Calculated properties

Crystal & Symmetry & Theory & Result & lab value \\
\hline
ZrSi5N8 & R-3m, No. 166 & DFT-PBEsol & electron band mass 0.47 mₑ & - \\
α-NaOH & - & DFT-PBE & mean atomic volume 11 Å^3/atom & NaOH (P21/m): volume = 10.98 Å³/atom (diffraction) \\